First-principles data

Formula & Space group & Case & Theory & Remark & Result & experiment \\
\hline
Al2AsSb & R-3m & Bi substituting for Sb, 1 in 13 & MS1 & - & density of states within about 0.4 eV of the Fermi energy 0.341 states/eV per atom & - \\
CHfNZr & P3m1, No. 156 & - & r²SCAN & - & density of states within about 0.4 eV of the Fermi energy 0.220 states/eV per atom & - \\
NiAs-type STi & - & Br replacing S, site fraction 1/18 & vdW-DF3-opt2 & - & density of states within about 0.4 eV of the Fermi energy 0.670 states/eV per atom & - \\
CNbSnV & P$\bar{3}$m1, No. 164 & Cr replacing vanadium, site fraction 1/8 & r2SCAN+rVV10 & doubtful & density of states within about 0.4 eV of the Fermi energy 0.567 states/eV per atom; spin polarisation in the vicinity of the Fermi level 1.30 %; net μ$_{spin}$ per cell 1.564 μB; largest on-site spin moment 2.150 μB & - \\
AuRuZn$_2$ & P4/mmm, No. 123 & neutral Au antisite on the Ru site, simulation box of 32 atoms & optPBE-vdW & - & density of states within about 0.4 eV of the Fermi energy 0.358 states/eV per atom & - \\
Co$_2$Ga$_2$Ge & P$\bar{3}$m1, No. 164 & Si replacing Ga, site fraction 1/12 & r2SCAN+rVV10+SOC & - & density of states within about 0.4 eV of the Fermi energy 0.576 states/eV per atom & - \\
Al$_6$FeZn$_2$ & P31m, No. 157 & Cd replacing Zn, site fraction 1/12 & GGA-PBEsol & - & density of states within about 0.4 eV of the Fermi energy 0.435 states/eV per atom & - \\
C$_4$MoNTi$_4$ & R$\bar{3}$m, No. 166 & - & GGA-PBEsol & - & density of states within about 0.4 eV of the Fermi energy 0.331 states/eV per atom & - \\
As$_4$U$_3$ & I$\bar{4}$3d, No. 220 & - & HSE & - & density of states within about 0.4 eV of the Fermi energy 0.376 states/eV per atom; spin polarisation in the vicinity of the Fermi level 83.92 %; largest on-site spin moment 2.008 μB & ordered moment = 1.82 μB (for U, by neutron diffraction) \\
AlIn$_3$N$_3$P & P3m1, No. 156 & Pb replacing In (next to 4 N), site fraction 1/12 & LDA & - & density of states within about 0.4 eV of the Fermi energy 0.146 states/eV per atom & - \\
IrSb$_2$Zr$_6$ & P31m, No. 157 & neutral Zr antisite on the Sb site, simulation box of 27 atoms & HSE & - & density of states within about 0.4 eV of the Fermi energy 0.663 states/eV per atom & - \\
Ba$_2$Ir$_3$RhSn$_4$ & P$\bar{4}$m2, No. 115 & neutral Ba vacancy, simulation box of 30 atoms & MS-PBEl & - & density of states within about 0.4 eV of the Fermi energy 0.594 states/eV per atom & - \\
C$_5$Mo$_2$Si$_3$ & Cm, No. 8 & neutral Si antisite on the Mo site, simulation box of 30 atoms & optB88-vdW & - & density of states within about 0.4 eV of the Fermi energy 0.275 states/eV per atom & - \\
Sr2Cu4AlGe3 & P-4m2 & neutral Ge vacancy (4-fold site), 30-atom cell & r2SCAN+SOC & - & density of states within about 0.4 eV of the Fermi energy 0.445 states/eV per atom & - \\
RbSe$_8$Ti$_5$ & C2/m, No. 12 & neutral Ti interstitial, simulation box of 28 atoms & HSE12s & - & density of states within about 0.4 eV of the Fermi energy 0.440 states/eV per atom & - \\
AgAuSn & F$\bar{4}$3m, No. 216 & neutral Sn vacancy, simulation box of 24 atoms & r²SCAN & - & density of states within about 0.4 eV of the Fermi energy 0.402 states/eV per atom & - \\